Calculations on half-Heusler TiNiSb with PBE yield a cell volume per atom of 17.6 Å^3/atom. In the lab, it shows a volume of 16.87 Å³/atom (diffraction).
Calculations on γ-Ni31Si12 with vdW-DF-cx yield a cell volume per atom of 10.7 Å^3/atom. When it is measured, the volume is 11.01 Å³/atom (diffraction).
Calculations on α-MoO3 in Pnma (on the r2SCAN+rVV10 structure) with r²SCAN0 yield a calculated band gap of 4.28 eV. Experiment gives it a band gap of 3.0 eV (orthorhombic layered).
Calculations on OsSb2 in Pnnm with AM05 yield a cell parameter a of 5.951 Å, a b-axis length of 6.678 Å and a cell length c of 3.196 Å. Experiment gives it a = 5.912, b = 6.653, c = 3.196 Å (diffraction, on the paper's own axes).
With r2SCAN, we obtain for TiOBr in Pmmn (remark: in its own antiferromagnetic order) a magnetic moment per atom of 0.00 μ_B/atom.
Calculations on Y2Mo4O15 in P2_1/c (at the r2SCAN geometry) with HLE17 yield a calculated min. direct gap of 3.41 eV.
Calculations on chalcopyrite CdSnAs2 in I-42d with PBE yield a cell volume per atom of 29.4 Å^3/atom.
With HSEsol, we obtain for PtSe2 in P-3m1 a cell parameter a of 3.694 Å and a cell length c of 5.378 Å. Experiment gives it a = 3.728, c = 5.081 Å (1T).